DFT results

| Formula | Space group | Functional | Result | experiment |
|---|---|---|---|---|
| FePd₂Ge₃ | #62 | PBEsol | magnetic moment 0.00 μB per atom | - |
| VO(NO₃)₂ | #130 | r2SCAN+U+rVV10 | volume per atom 12.9 A^3/atom | - |
| CoNi₄GeTe₂ | #160 | r2SCAN | bulk elastic modulus 90 GPa | - |
| Zn₃Fe₂Al₄Te₁₂ | #8 | HSE06 | computed electronic band gap 0.00 eV | - |
| NiW2O7 | P-1 | r2SCAN+U+rVV10 | largest site-resolved magnetic moment 1.70 μ_B; saturation magnetization 0.00 T; magnetic energy difference ΔE = E_other − EFM (lowest-energy other order) -4 meV per magnetic atom | - |
| garnet-type Mn₃Cr₂Ge₃O₁₂ | - | r2SCAN+U | volume per atom 10.9 A^3/atom | volume 10.80 Å³/atom (293 K, diffraction) |
| In₃O₂ | #67 | r2SCAN | magnetic moment 0.00 μB per atom | - |
| CoCrF7 | I-4 | derived from the RPA on the spins' coupling (on r2SCAN+U's orbitals) | energy gain of the best antiparallel spin arrangement over parallel alignment in the random phase approximation 60 meV per magnetic atom | - |